First-principles data

We ran PET-OMat-S (machine-learned potential) on Cd4MgBeS2Se4 [Cm, no. 8] and found that its cell volume per atom is 25.8 Å³ per atom.
When Au4AgSn3 [Pmm2] (+1% uniaxial strain along [001]) is calculated with DFT-PBEsol, the lowest Γ-point phonon frequency excluding acoustic modes (imaginary reported as negative) is 24.87 1/cm.
We ran HSE06+D3 on TiP2O6F2 [P-3m1, no. 164] (biaxially strained by +0.75% in the (0001) plane) and found that its unit-cell parameter a is 5.256 Å, its density is 2.836 g/cm³, its average nearest-neighbor distance ⟨dNN⟩ is 1.549 Å, its smallest first-neighbour distance of phosphorus is 1.503 Å, its maximum distance from P to its first-shell neighbors is 1.542 Å and its out-of-plane strain normal to (0001) is -0.823 %.
When CdZnGe2P4 [I-4, no. 82] is calculated with DFT (r2SCAN), the calculated bandgap is 1.36 eV.
When TaNbMo6 [P4/mmm, no. 123] is calculated with hybrid DFT (HSE06), the electronic DOS in a window of about ±0.2 eV centered on the Fermi energy is 0.380 states/eV per atom.
When TaCu3 [Pm-3m, no. 221] (in the TaCo3 lattice) is calculated with DFT-PBEsol, the lowest Γ-point phonon frequency excluding acoustic modes (imaginary reported as negative) is 141.7 1/cm.
When orthorhombic caesium lead bromide (-1.2% uniaxial deformation along [100]) is calculated with DFT (r2SCAN), the unit-cell parameter a is 9.734 Å, the length of lattice vector b is 4.632 Å, the cell parameter along the c axis is 17.00 Å, the density is 5.025 g/cm³, the average nearest-neighbor distance ⟨dNN⟩ is 3.113 Å and the smallest first-neighbour distance of lead is 2.863 Å. As measured, CsPbBr3 (orthorhombic perovskite, Pnma) has a = 8.206, b = 8.258, c = 11.757 Å (300 K, Pbnm setting, powder XRD, on the paper's own axes). As measured, unstrained CsPbBr3 (orthorhombic, Pnma) has a density of 4.86 g/cm³.
We ran DFT (LDA) on GeBi2Se4 [R3m, no. 160] (remark: without LO-TO splitting) and found that its highest-frequency Γ mode without LO–TO splitting is 204 1/cm.
When WAl2Cu [P4/mmm] is calculated with LAK, the electronic DOS in a window of about ±0.2 eV centered on the Fermi energy is 0.477 states/eV per atom.
We ran PET-OMat-S+D3(BJ) (machine-learned potential) on NaScS2 [P-3m1, no. 164] and found that its heat of formation is -1.87 eV/atom.
We ran DFT (r2SCAN) on B4PAs2Sb [Pmm2, no. 25] (biaxially strained by -0.5% in the (100) plane) and found that its calculated minimum direct band gap is 0.723 eV.
We ran DFT (LDA) on BaPbTe2 [R3m, no. 160] and found that its me* is 0.23 m₀.
We ran mBEEF on RuAs4 [P-1] and found that its me* is 0.44 m₀.
We ran BKS (force field) on silicon(IV) oxide [C2, no. 5] and found that its cell volume per atom is 17.6 Å³ per atom. Measurements on SiO2 (P3221) find a volume of 12.56 Å³/atom (diffraction).
We ran hybrid DFT (HSE06) on Sr3CaCl8 [I4/mmm, no. 139] and found that its heat of formation is -2.63 eV/atom.
We ran DFT-PBEsol on PbCd3Zn2Se6 [Cm, no. 8] and found that its me* is 0.26 m₀.